According to HSE06, In2GaAlN4 (P21) (+3% shear strain between [100] and [010]) has a computed smallest direct gap of 1.906 eV.
According to HSE06@PBE, HAlSe2 (Pnma) has a computed smallest direct gap of 3.033 eV.
At the LDA level, K2CdSe2O6 (R-3m) shows a computed smallest direct gap of 3.916 eV.
According to TASK, SrTiO3 (P4mm) has a computed smallest direct gap of 3.113 eV. In the lab, SrTiO3 (cubic perovskite) shows a smallest direct gap of 3.75 eV (298 K, Gamma-Gamma).
According to MS2, a 2D sheet of In2SeS (+1.2% biaxial strain in its plane) has a computed smallest direct gap of 2.011 eV.
At the GGA-PBEsol level, GaAlPAs (R3m) (-0.5% biaxial strain in the (11-20) plane) shows a computed smallest direct gap of 1.263 eV.
At the HSE06 level, Zn2CdPbO4 (P4mm) (remark: doubtful: the step to a band edge, which was taken from another method's bands, may not hold here) shows a computed smallest direct gap of 1.942 eV.
According to PBE0, WMoS2Se2 (Pm) (+4.5% uniaxial strain along [100], other dimensions held) has a computed smallest direct gap of 2.641 eV. In the lab, WMoS2Se2 (alloy, P63/mmc) shows an optical gap of 1.74 eV (nanostructure, UV-Vis absorbance).